First-principles data

Within HSE06, Y2MnPt4As3 (P-4m2) is found to have a magnetic moment of 0.50 μB/atom.
Within PBEsol, La1 Mn1 N1 P1 (P4/nmm) (FM state) is found to have a magnetic moment of 0.36 μB/atom.
As3 B1 Ga3 N1 (Cm) was studied in PBEsol, where its heat of formation equals -0.07 eV atom⁻¹.
Within SCAN+rVV10, Fe4 Hf1 Ti1 (P-3m1) (remark: doubtful) is found to have a near-Fermi-level density of states (DOS, window half-width ≈ 0.4 eV) of 0.618 states/eV per atom, a spin polarization near the Fermi level of -15.85 % and a maximum atom-resolved spin moment of 2.474 Bohr magnetons.
Within EAM (force field), fcc cobalt (-3% strain applied along the [001] axis) is found to have an E(ε) − E(0) of 4.614 meV/atom and a uniaxial stress (tension positive) of -4.005 GPa.
Within LDA, HfRuBr6 (P-31m) (remark: doubtful) is found to have an orientationally averaged effective hole mass (harmonic average) of 5.927 m0.
Rh2 Ta1 (Immm) was studied in HSE06, where its volume equals 15.1 Å³/atom.
chalcopyrite AgInS2 (I-42d) was studied in HSE06, where its volume equals 24.8 Å³/atom. Experiment gives AgInS2 (I-42d) a volume of 24.16 Å³/atom (diffraction).
Within MACE-MPA-0 (machine-learned potential), C2 Si1 Sn1 Ti4 (P-6m2) (+1% strain applied along the [11-20] axis) is found to have an E(ε) − E(0) of 1.002 meV/atom and a uniaxial stress (tension positive) of 2.283 GPa.
C5H5I3GaN (P21/c) was studied in LDA, where its orientationally averaged effective hole mass (harmonic average) equals 2.731 m0.
Within HSE06, Al1 H6 Lu1 (R-3m) (at the lattice parameters of NdAlH6) is found to have a calculated electronic band gap of 2.88 eV.
Ba1 Fe1 O8 S2 (P-3m1) was studied in PBEsol, where its volume equals 14.2 Å³/atom.
As3 N5 (C2/c) was studied in r²SCAN, where its a equals 8.830 Å, its length of lattice vector b equals 6.212 Å, its c equals 9.901 Å, its crystal density equals 4.009 g/cm³, its mean distance to the closest neighbouring atom equals 1.733 Å and its conventional unit cell angle β equals 115.9 °.
Within HSE06, Ni2 Sc7 Te2 (Imm2) (-1.5% strain applied along the [100] axis) is found to have a calculated electronic band gap of 0.00 eV.
N1 Ni1 V3 (Pm-3m) was studied in r²SCAN (remark: doubtful: a missing or small moment may come from starting with too little spin, or none), where its K0 equals 247 GPa.
Hf1 S1 Te1 (F-43m) was studied in r²SCAN, where its G_VRH equals 22.65 GPa, its modulus of elasticity (Hill average) equals 57.18 GPa, its elastic constant C11 equals 64.43 GPa, its elastic constant C12 equals 27.89 GPa, its elastic constant C44 equals 26.15 GPa and its ν_VRH equals 0.262.
Within r²SCAN, Al4 Co2 Rh1 Ru1 (I4/mmm) is found to have an elastic constant C33 of 379.5 GPa, an elastic constant C44 of 141.5 GPa, a ν_VRH of 0.231, a longitudinal sound velocity vl (polycrystalline) of 7.306 km/s, a transverse sound velocity vt of the polycrystalline aggregate of 4.320 km/s and a Debye temperature from elastic constants of 617.4 K.
B-tantalum pentoxide (C2/c) (+1.5% biaxial strain parallel to (001)) was studied in HSE06, where its first-shell O bond distance (max.) equals 2.163 Å and its strain component in the direction normal to (001) equals -1.149 %.
Ag1 Cu1 Zn4 (C2/m) was studied in r²SCAN+SOC, where its near-Fermi-level density of states (DOS, window half-width ≈ 0.2 eV) equals 0.200 states/eV per atom.
Hf3 Si2 (P4/mbm) was studied in PBEsol (remark: doubtful), where its crystal density equals 11.18 g/cm³. In experiments on Hf3 Si2 (P4/mbm), the density is 10.92 g/cm³ (U3Si2 type).
Within mBEEF, Sc2MnAlO6 (R3) (remark: doubtful: it includes the strain energy of another functional's geometry) is found to have a heat of formation of -3.18 eV atom⁻¹.
Mn2 S6 Ti1 (C2/m) (external pressure of 4 GPa) was studied in rev-vdW-DF2+SOC, where its near-Fermi-level density of states (DOS, window half-width ≈ 0.2 eV) equals 0.390 states/eV per atom, its maximum atom-resolved spin moment equals 2.486 Bohr magnetons and its maximum absolute m_orb over all atomic sites equals 0.004 Bohr magnetons.
Within PBEsol, Mo5 Nb2 (C2/m) (+3% biaxial strain parallel to (001), zero out-of-plane strain) is found to have a near-Fermi-level density of states (DOS, window half-width ≈ 0.2 eV) of 0.542 states/eV per atom, an E(ε) − E(0) of 48.76 meV/atom and an average in-plane stress (tensile positive) of 15.33 GPa.
Within TM, Zr2Cr2CN3 (Imm2) (spins ferromagnetic) (remark: doubtful: it includes the strain energy of another functional's geometry) is found to have a heat of formation of -0.79 eV atom⁻¹.
Within N12, Pt2 Si2 Ti1 Zr1 (P-4m2) (remark: doubtful) is found to have a total (electronic + ionic) dielectric constant of 21.7.
Within PET-OMAD-S (machine-learned potential), Cu3In2Sb (P4/mmm) (remark: doubtful: it relaxed to a cell whose proportions differ from the given one's by over 8%) is found to have a volume of 17.3 Å³/atom.
Cu1 Rh4 Sc5 (P4/mmm) was studied in HSE06 (remark: doubtful: it includes the strain energy of another functional's geometry), where its heat of formation equals -1.07 eV atom⁻¹.
Within PET-OMat-S (machine-learned potential), Hg4 N12 P6 S1 (I-43m) is found to have a volume of 13.8 Å³/atom.
Within GLLB-SC, R-niobium pentoxide (+2.4% strain applied along the [001] axis) is found to have an electron band mass of 0.89 m0. Measurements on unstrained Nb2O5 (phase not stated) find an electron mass of 3 m_e (density-of-states).
HfPd2Se6 (C2/m) (on the lattice of PtPd2Se6) was studied in r²SCAN-L, where its near-Fermi-level density of states (DOS, window half-width ≈ 0.2 eV) equals 0.369 states/eV per atom.
Within r²SCAN, L12 VCo3 (+3% biaxial strain parallel to (111)) is found to have an a of 3.531 Å, a crystal density of 8.598 g/cm³, a mean distance to the closest neighbouring atom of 2.461 Å, a shortest Co nearest-neighbour distance of 2.461 Å, a first-shell Co bond distance (max.) of 2.532 Å and a strain component in the direction normal to (111) of -1.377 %. When unstrained VCo3 (Pm-3m) is measured, a = 3.564 Å (polycrystal, X-ray diffraction).
body-centered cubic tantalum was studied in LDA, where its volume equals 17.2 Å³/atom. Experiment gives it a volume of 18.06 Å³/atom (diffraction).